Computed values

| Crystal | Space group | Case | experimental value | Theory | Calculated band gap [eV] |
|---|---|---|---|---|---|
| ZrNiH3 | Cmcm | - | - | DFT-r2SCAN | 0.0 |
| ScBiTe3 | R3m | - | - | DFT-HSE06 | 1.1 |
| KTcO5P | C2/c | - | - | DFT-HSE06 | 2.4 |
| BeCu2SiSe4 | Pmn21 | - | - | DFT-HSE06 | 1.9 |
| Sr2NF | R-3m | - | - | DFT-HSE06 | 2.7 |
| Na6MgTiO4N12 | P2/m | - | - | r2SCANh | 2.8 |
| beta-NaVO3 | Pnma | - | NaVO3 (C2/c): band gap = 3.1 eV (powder, 295 K, diffuse reflectance) | DFT-HSE06 | 4.6 |
| LiSrSb | P63/mmc | - | - | an optimally tuned hybrid with spin-orbit coupling | 1.4 |
| KSiBO4 | P63 | - | - | DFT-HSE06 | 7.3 |
| Cu4Na4Se3S | P4mm | - | - | DD-r2SCANH with spin-orbit coupling | 1.6 |
| Lu4B2O9 | P21/c | - | - | DFT-HSE06 | 6.1 |
| Au3IrI6 | R-3 | - | - | DFT-HSE06 | 2.3 |
| AgMg2LiC6 | Cm | - | - | DFT-HSE06 | 3.5 |
| V2WPN | Cmcm | - | - | DFT-r2SCAN | 0.0 |
| Cu2ZnTiS4 | Pmn21 | - | - | DFT-HSE06 | 1.9 |
| FeTlBr3 | Pnma | - | - | r2SCAN+U+rVV10 | 2.8 |
| Ag3SbCl6 | C2/m | - | - | DFT-r2SCAN | 1.8 |
| WScO4 | C2/m | - | - | DD-r2SCANH with spin-orbit coupling | 2.3 |
| 1T-TiLiS2 | - | spin-unpolarized | - | DFT-r2SCAN | 0.0 |
| BaCa2(O2)3 | P63/mcm | - | - | DFT-r2SCAN | 2.9 |
| HgMg2Sb2 | P3m1 | - | - | DFT-HSE06 | 0.0 |
| ThO2 | P4/nmm | - | ThO2 (fluorite, Fm-3m): band gap = 6.0 eV | DFT-PBE | 2.2 |
| OsNCl4 | Cmc21 | - | - | DFT-r2SCAN | 0.9 |
| HfS2 | P63mc | - | HfS2 (P-3m1): band gap = 1.9 eV | DFT-HSE06 | 1.9 |